| formula | space group | system | experiment | method | remark | result |
|---|---|---|---|---|---|---|
| BaLa2O4 | R-3m | - | - | r2SCAN+U | - | modulus of rigidity 32 GPa; E 87 GPa |
| Ba2AuO3(001) | Cmcm | - | - | r2SCAN+rVV10 | - | E_surf 0.8 J/m2 |
| CaAcRu2Ge2 | Pmma | no spin | - | DFT-r2SCAN | - | volume per atom 22 Å³ per atom |
| Ba6SrZnSn8O24 | Amm2 | - | - | r2SCANh | - | calculated bandgap energy 2.6 eV |
| Si2S3 | P-31m | - | - | DFT-HSE06 | - | calculated smallest direct band-gap energy Eg,dir 3.58 eV |
| Be2GeSiAs4 | Pc | - | - | HSE06 with spin-orbit coupling | - | minimum direct gap minus fundamental gap from HSE06 with spin-orbit coupling 0.11 eV; Eg(HSE06) − Eg(HSE06+SOC) 0.10 eV |
| ZrGaAl2 | I4/mmm | - | - | DFT-r2SCAN | - | modulus of rigidity 87 GPa; E 207 GPa |
| Co2Ni5Ga4Sb4 | R-3m | - | - | DFT-r2SCAN | - | modulus of rigidity 67 GPa; E 173 GPa |
| CaGe38TcTe8Se32 | P1 | - | - | DFT-r2SCAN | - | D_calc 5.16 g/cm³; energy above the convex hull of competing phases 96 meV/atom; cohesive energy of the solid 3.36 eV per atom |
| Y3Au7Sn3 | P6_3/m | - | - | DFT-r2SCAN | - | D_calc 12.03 g/cm³; energy above the convex hull of competing phases 11 meV/atom; cohesive energy of the solid 4.24 eV per atom; density of states at the Fermi level 0.38 per eV per atom |
| CsHfTe2 | R-3m | - | - | r2SCAN+rVV10 | - | formation energy per atom -1.1 eV per atom |
| Cs4MgCd5Te8 | I222 | - | - | r2SCAN+rVV10 | - | bulk elastic modulus 20 GPa |
| TiS2 (titanium disulfide) | C2/m | - | TiS2 (P-3m1): volume = 19.14 Å³/atom (diffraction) | r2SCAN+rVV10 | - | volume per atom 24 Å³ per atom |
| LiNiVO4 | Imma | - | - | r2SCAN+U | - | volume per atom 10 Å³ per atom |
| SiS2 | P-31c | - | - | r2SCAN+D4 | - | total magnetic moment per atom 0.0 μ_B/atom |
| Na3SF | Pnma | - | - | DFT-r2SCAN | - | calculated bandgap energy 3.3 eV |
| RbLiZnS2 | I-4m2 | - | - | r2SCAN+rVV10 | - | modulus of rigidity 24 GPa; E 59 GPa |
| BaY2O4 (barium yttrium oxide) | Pmmn | - | - | r2SCAN+rVV10 | - | formation energy per atom -3.6 eV per atom |
| V4Mo3Tc(104) | I4/mmm | - | - | DFT-r2SCAN | - | E_surf 3.2 J/m2 |
| CuAl2PN4(310) | Pnma | - | - | DFT-r2SCAN | - | E_surf 1.9 J/m2 |
| ScGe2VSe6(111) | Fdd2 | - | - | RPBE | relaxed again to an a axis 11% longer than its try's | hydrogen adsorption energy calculated with the RPBE functional 0.03 eV; *OH adsorption energy ΔE from RPBE -0.05 eV; H adsorption energy minus OH adsorption energy (RPBE) 0.08 eV |
| K2BeH4 | Pnma | - | - | DFT-HSE06 | - | calculated bandgap energy 5.9 eV |
| Hf5As4(310) | I4/m | - | - | DFT-r2SCAN | - | E_surf 0.7 J/m2 |
| BiMgTeI3 | P3m1 | interstitial hydrogen atom (H_{i}) | - | the study of a defect (r2SCAN+rVV10, against HSE06's band edges) | - | E_f(defect) at EF = (EV + EC)/2 for the most favorable chemical potentials 2.01 eV |
| BaAu3Ga4 | P4/mmm | - | - | DFT-r2SCAN | - | modulus of rigidity 22 GPa; E 61 GPa |
| V2O5 | P-3m1 | - | V2O5 (Pmmn): cohesive energy = 5.6292 eV per atom (0 K); V2O5 (orthorhombic, Pmmn): density = 3.35 g/cm³ (theoretical density) | DFT-r2SCAN | - | D_calc 2.25 g/cm³; energy above the convex hull of competing phases 62 meV/atom; cohesive energy of the solid 5.78 eV per atom |
| Hf3W3N | Fd-3m | (110) surface | - | DFT-r2SCAN | - | E_surf 2.7 J/m2 |
| Zr2Cd3(001) | I4/mmm | - | - | DFT-PBEsol | - | E_surf 0.9 J/m2 |
| Be5Ge2Si3N10(101) | I-4 | - | - | DFT-r2SCAN | may be polar | E_surf 3.1 J/m2 |
| USiSe | I4/mmm | - | - | DFT-r2SCAN | the magnetic order is undecided | total magnetic moment per atom 0.7 μ_B/atom |
| LiNbSiO5 | Cmme | - | - | DFT-PBEsol | - | formation energy per atom -2.7 eV per atom |
| Yb2ScTaO6 | R3 | - | - | DD-RSH-CAM with spin-orbit coupling | - | calculated bandgap energy 2.8 eV |